First-principles data

Within revPBE, wurtzite cadmium selenide (P63mc) is found to have a volume of 30.7 Å³ per atom. Measurements on CdSe (P63mc) find a volume of 28.05 Å³/atom (diffraction).
1T-titanium ditelluride was studied in r²SCAN-L, where its volume equals 28.9 Å³ per atom. In experiments on it, the volume is 26.76 Å³/atom (diffraction).
Within optB86b-vdW, D023 hafnium trialuminide is found to have a volume of 17.0 Å³ per atom.
AgHf (P4/nmm) was studied in vdW-DF-cx, where its volume equals 18.8 Å³ per atom.
cubic lithium iodide was studied in PBE0, where its volume equals 27.0 Å³ per atom. Experiment gives it a volume of 27.00 Å³/atom (diffraction).
Cu2CoSnS4 (I-42m) was studied in LAK, where its volume equals 20.5 Å³ per atom. In the lab, it shows a volume of 19.63 Å³/atom (diffraction).
Within AM05, lorandite (AsS2Tl) is found to have a volume of 26.7 Å³ per atom. In experiments on AsS2Tl (P21/c), the volume is 25.86 Å³/atom (diffraction).
Within MS2, tetragonal Na3PS4 (P-421c) is found to have a volume of 21.1 Å³ per atom. As measured, it has a volume of 21.44 Å³/atom (300 K, diffraction).
KH (Fm-3m) was studied in r²SCAN+rVV10, where its volume equals 22.2 Å³ per atom. Experimentally, it has a volume of 23.15 Å³/atom (diffraction).
spinel Sn3N4 (Fd-3m) was studied in revPBE, where its volume equals 13.8 Å³ per atom.
Within MS2, Heusler Co2FeGe is found to have a volume of 11.5 Å³ per atom.
CoTa2O6 (P42/mnm) was studied in DFT (PBE), where its volume equals 11.7 Å³ per atom. In the lab, CoTa2O6 (P42/mnm) shows a volume of 11.43 Å³/atom (diffraction).
triclinic copper tungstate was studied in r²SCAN+D4, where its volume equals 11.0 Å³ per atom. In experiments on it, the volume is 11.10 Å³/atom (diffraction).
beta-ferrous sulfate was studied in BLYP, where its volume equals 12.8 Å³ per atom. In experiments on it, the volume is 11.81 Å³/atom (293 K, diffraction).
Within DFT (PBE), 211 MAX phase AlCTi2 is found to have a volume of 14.0 Å³ per atom.
La2S5Zr (Pnma) was studied in B3LYP, where its volume equals 23.2 Å³ per atom. As measured, it has a volume of 21.71 Å³/atom (100 K, diffraction).
EuGeLi2S4 (I-42m) was studied in r²SCAN+D4, where its volume equals 20.3 Å³ per atom.
boron carbide (B4C) (Cm) was studied in r²SCAN-L, where its volume equals 7.2 Å³ per atom.
Within RPBE, β-B2HfO5 is found to have a volume of 8.9 Å³ per atom.
Within DFT-LDA, In2Li2Se6Si (Cc) is found to have a volume of 23.8 Å³ per atom. Measurements on it find a volume of 25.07 Å³/atom (296 K, diffraction).
type-I clathrate Ba4Cu3Ge20 was studied in AM05, where its volume equals 22.1 Å³ per atom. Experimentally, it has a volume of 22.53 Å³/atom (diffraction).
EuIrGe3 (I4mm) was studied in rev-vdW-DF2, where its volume equals 19.8 Å³ per atom.
Within r²SCAN+rVV10, monoclinic cadmium metasilicate is found to have a volume of 12.6 Å³ per atom. Experimentally, it has a volume of 12.62 Å³/atom (293 K, diffraction).
Zr2Ag (I4/mmm) was studied in vdW-DF2, where its volume equals 22.9 Å³ per atom. Experimentally, it has a volume of 21.08 Å³/atom (diffraction).
TiRh (P4/mmm) was studied in revPBE+D3, where its volume equals 14.2 Å³ per atom. Experimentally, it has a volume of 14.95 Å³/atom (diffraction).
FeB-type HfSi (Pnma) was studied in MS2, where its volume equals 16.7 Å³ per atom. In the lab, it shows a volume of 16.97 Å³/atom (diffraction).
silver iodate (AgIO3) (Pca21) was studied in DFT (PBEsol), where its volume equals 15.0 Å³ per atom. Experiment gives it a volume of 15.94 Å³/atom (diffraction).
spinel cadmium chromium sulfide was studied in OFR2, where its volume equals 19.0 Å³ per atom. As measured, CdCr2S4 (Fd-3m) has a volume of 19.05 Å³/atom (diffraction).
Au2Sc (I4/mmm) was studied in BLYP, where its volume equals 19.8 Å³ per atom.
Ga2Y (P6/mmm) was studied in rev-vdW-DF2, where its volume equals 20.7 Å³ per atom. In experiments on it, the volume is 21.10 Å³/atom (diffraction).
alpha-AgGaO2 (R-3m) was studied in r2SCAN meta-GGA, where its volume equals 12.0 Å³ per atom. In the lab, AgGaO2 (Pna21) shows a volume of 13.59 Å³/atom (293 K, diffraction).
gamma′-tetrairon nitride (Pm-3m) was studied in optB88-vdW, where its volume equals 10.8 Å³ per atom. Measurements on Fe4N (P-43m) find a volume of 10.89 Å³/atom (diffraction).